DFT results

At the MACE-MPA-0 (machine-learned potential) level, cubic BaSrTiZrO6 (F-43m, No. 216) shows a bulk modulus of 158 GPa.
In the lab, TiN (Fm-3m) shows a shear modulus of 176.2 GPa, a Young's modulus of 350 GPa, a C11 of 631 GPa (cubic), a C12 of 171 GPa (cubic), a C44 of 163 GPa (cubic) and a Poisson's ratio of 0.22 (ceramic). According to SevenNet-0 (machine-learned potential), osbornite (TiN) has a shear modulus (Hill average) of 144.3 GPa, a Young's modulus (Hill average) of 372.5 GPa, an elastic constant C11 of 645.1 GPa, an elastic constant C12 of 122.0 GPa, an elastic constant C44 of 94.76 GPa and a Poisson's ratio (Hill average) of 0.290.
According to TPSS, HfPt6Si6 (P6/mmm) has a computed band gap of 0.00 eV.
In the lab, SnSSe (alloy, P-3m1) shows a band gap of 1.59 eV (nanostructure, diffuse reflectance). According to PBE+D3(BJ), trigonal SnSSe (P-3m1, No. 164) (under biaxial strain of +0.5% in the (0001) plane) has a computed band gap of 0.70 eV.
At the PBE level, rhombohedral Zn2GaAl3O8 (R-3m, No. 166) shows an energy of formation of -2.40 eV/atom.
According to PBE, cubic Ca2CrReO6 (Fm-3m, No. 225) (remark: doubtful) has a volume of 11.6 Å³/atom.
At the LDA level, rhombohedral MgZnSe2 (R3m, No. 160) shows a hole mass (harmonic mean over directions) of 0.294 m_e, a shear modulus (Hill average) of 20.95 GPa, a Young's modulus (Hill average) of 56.28 GPa, an elastic constant C11 of 94.02 GPa and an elastic constant C12 of 44.38 GPa.
At the revPBE level, TlAlAs2 (P4/mmm) (at 4.5 GPa) (remark: doubtful) shows a density of states within about 0.2 eV of the Fermi level of 0.379 states/eV per atom.
At the MACE-MPA-0 (machine-learned potential) level, cubic SiSn (Fm-3m, No. 225) shows an energy relative to the C222 structure of 19.87 meV/atom.
In the lab, KNbO3 (Pm) shows a volume of 13.00 Å³/atom (diffraction). At the PBEsol level, KNbO3 (Pm) shows a volume of 12.8 Å³/atom.
According to PET-OMAD-S (machine-learned potential), orthorhombic HfZrO4 (Pban, No. 50) (under biaxial strain of +1% in the (100) plane) has a volume of 11.2 Å³/atom.
In experiments on Sn3N4 (γ, spinel, Fd-3m), the density is 7.42 g/cm³. According to PBEsol, Sn3N4 (P31c) has a lattice constant a of 9.105 Å, a lattice constant c of 6.591 Å, a density of 5.785 g/cm³, a mean distance to the nearest neighbour of 2.030 Å and a shortest distance from Sn to another atom of 2.025 Å.